First-principles data

In2GaAl3As6 in Cm, +2% biaxial strain in the (010) plane, other dimensions held; PBE; mean nearest-neighbor separation 2.546 Å; shortest Ga–X distance (X in the first shell) 2.538 Å; longest Ga bond length in the first coordination shell 2.565 Å
trigonal ordered Mg0.25Zn0.75O in P3m1, under biaxial strain of +2% in the (0001) plane, other dimensions fixed; rigid-ion Morse (force field); energy relative to the unstrained structure 9.237 meV/atom; mean in-plane stress (negative in compression) 6.004 GPa
S1 Se1 W1, two-dimensional crystal; HSE06@PBE; calculated Eg 2.22 eV
rhombohedral Co4 Ru1 Si10 in R-3m, [0001] axis strained uniaxially by +3%; PET-OMat-S (machine-learned potential); average volume per atom 13.4 Å3/atom
trigonal ordered Sn0.5Si0.5C in P3m1, (0001)-plane biaxial strain: -2.4%; PBE; strain perpendicular to the (0001) plane 0.744 %
tetragonal Ge1 Si1 Ta1 in I4mm, [110] axis strained uniaxially by +2%; PBEsol; average volume per atom 15.4 Å3/atom
2H-LiNbS2; PBE; average volume per atom 15.9 Å3/atom [experiment: volume 15.49 Å³/atom (diffraction)]
KNaMnF6 in P321; PBE+U; largest single-site spin moment (m_max) 2.980 μ_B
monoclinic P2 Pd1 in C2/c, (001)-plane biaxial strain: +1%; PBEsol; longest Pd bond length in the first coordination shell 2.341 Å; strain perpendicular to the (001) plane -0.962 %
tetragonal F6 Li2 Ti1 in P4_2/mnm, (001)-plane biaxial strain: -4.5%; PET-MAD-S 1.6 (machine-learned potential); average volume per atom 9.9 Å3/atom [experiment: unstrained F6 Li2 Ti1 (P42/mnm): volume 10.64 Å³/atom (diffraction)]
CuZr in Cmcm, +1% uniaxial strain along [001]; SevenNet-0 (machine-learned potential); average volume per atom 17.7 Å3/atom
15R-SiC; LDA; E_f -0.28 eV atom⁻¹ [experiment: formation enthalpy -65.6 kJ/mol (15R, 298 K)]
orthorhombic Cd2 O6 Sb1 V1 in Cmc2_1; PBE+U; largest single-site spin moment (m_max) 1.840 μ_B
orthorhombic ordered PbHf0.5Zr0.5O3 in Amm2, at a pressure of 12 GPa; PBEsol; calculated direct band gap 2.660 eV
trigonal Mn1 Se2 Zn1 in P3m1, (11-20)-plane biaxial strain: -1.6%; PBEsol; total magnetic moment per atom 1.25 μB per atom
tetragonal Cd3 S2 Se1 in I-4m2; LDA; K0 61 GPa